DFT results

At the GW (G₀W₀@PBE) level, SnSiO4 (space group Cmmm) shows a calculated band gap of 4.39 eV.

At the LDA level, TiWNb5Ru7 (space group Amm2) shows a calculated band gap of 0.00 eV.

At the PBE level, MgSnN2 (space group P3m1) (on the lattice of MgGeN2) shows a calculated band gap of 0.22 eV. In the lab, unstrained MgSnN2 (alloy, Fm-3m) shows a band gap of 2.3 eV.

At the r2SCAN level, ScNbPS₂ (space group R3m) shows a calculated band gap of 0.00 eV.

At the LDA level, NaMgAs (space group P4/nmm) (+2.4% biaxial (001) strain at constant perpendicular cell length) shows a calculated band gap of 0.66 eV.

At the r2SCAN level, a two-dimensional crystal of HfMoTe₄ (in-plane strain: +1.6%, biaxial) shows a calculated band gap of 0.00 eV.

According to AM05, CaH₂ (space group Fm3̄m) has a calculated band gap of 0.00 eV.

At the r2SCAN level, SnZr₂CGe₂ (space group I4̄m2) shows a calculated band gap of 0.00 eV.

At the r2SCAN level, H-phase Ti₂AlN (under biaxial strain of -1% in the (101̄0) plane) shows a calculated band gap of 0.00 eV. Experiment gives unstrained Ti2AlN (MAX phase, P63/mmc) a band gap of 0 eV (a metal, no gap).

According to GW (G₀W₀@PBE), GeSi₇ (space group P4̄3m) has a calculated band gap of 0.87 eV.

According to PBE, a sheet of HfNbMoS6 has a calculated band gap of 0.00 eV.

At the PBE level, AuIn₅S₈ (space group F4̄3m) shows a calculated band gap of 0.00 eV.